Experiment gives InAs (F-43m) a formation enthalpy of -58.6 kJ/mol (298 K). Calculations on InAs with RPBE yield a ΔH<sub>f</sub> of -0.23 eV atom⁻¹.

With r2SCAN, we obtain for Zn<sub>2</sub>MoO<sub>4</sub>(SeO<sub>3</sub>) in P2<sub>1</sub> a ΔH<sub>f</sub> of -1.63 eV atom⁻¹.

Calculations on Ba3V4O13 in C2/c with LDA yield a ΔH<sub>f</sub> of -2.99 eV atom⁻¹.

In the lab, CuTe (Pmmn) shows a formation enthalpy of -6 kcal/mol, or -0.13 eV/atom (298 K). With LAK, we obtain for orthorhombic CuTe a ΔH<sub>f</sub> of -0.08 eV atom⁻¹.

In experiments on V3Sn (Pm-3n), the formation enthalpy is -66.9 kJ/mol (cubic, 298 K). Calculations on A15 V<sub>3</sub>Sn with PBE yield a ΔH<sub>f</sub> of -0.06 eV atom⁻¹.

Calculations on NaGe<sub>3</sub>P<sub>3</sub> in Pmc2<sub>1</sub> with B3LYP yield a ΔH<sub>f</sub> of -0.23 eV atom⁻¹.

In the lab, LuNi (Pnma) shows a formation enthalpy of -94.59 kJ/mol (powder, high-temperature direct synthesis calorimetry). Calculations on LuNi in Pnma with r2SCAN yield a ΔH<sub>f</sub> of -0.45 eV atom⁻¹.

As measured, NaSb (P21/c) has a formation enthalpy of -15.8 kcal/mol (monoclinic, 298 K). With MS2, we obtain for NaSb in P21/c a ΔH<sub>f</sub> of -0.34 eV atom⁻¹.

Calculations on LaIr<sub>2</sub> in Fd-3m with PBEsol yield a ΔH<sub>f</sub> of -0.69 eV atom⁻¹.

Calculations on K<sub>3</sub>Nb<sub>2</sub>AsSe<sub>11</sub> in Cc with LAK yield a ΔH<sub>f</sub> of -0.84 eV atom⁻¹.

With PBE, we obtain for EuOs<sub>4</sub>Sb<sub>12</sub> in Im-3 a ΔH<sub>f</sub> of -0.13 eV atom⁻¹.

Measurements on Th3N4 (R-3m) find a formation enthalpy of -1298 kJ/mol (298 K). Calculations on Th<sub>3</sub>N<sub>4</sub> in R-3m with SCAN yield a ΔH<sub>f</sub> of -1.80 eV atom⁻¹.

Measurements on LiB3O5 (Pna21) find a formation enthalpy of -1113.7 kcal/mol for Li2B6O10 (polycrystal, 298 K, solution calorimetry). Calculations on LBO (LiB<sub>3</sub>O<sub>5</sub>) with r2SCAN yield a ΔH<sub>f</sub> of -2.58 eV atom⁻¹.

Calculations on Cs<sub>2</sub>AgVS<sub>4</sub> in Fddd with r2SCAN-L yield a ΔH<sub>f</sub> of -1.14 eV atom⁻¹.

Calculations on BaY2ZnO5 in Pnma with r2SCAN+D4 yield a ΔH<sub>f</sub> of -3.21 eV atom⁻¹.

Calculations on NdAlGe in I4<sub>1</sub>md with HSE06+D3 yield a ΔH<sub>f</sub> of -0.85 eV atom⁻¹.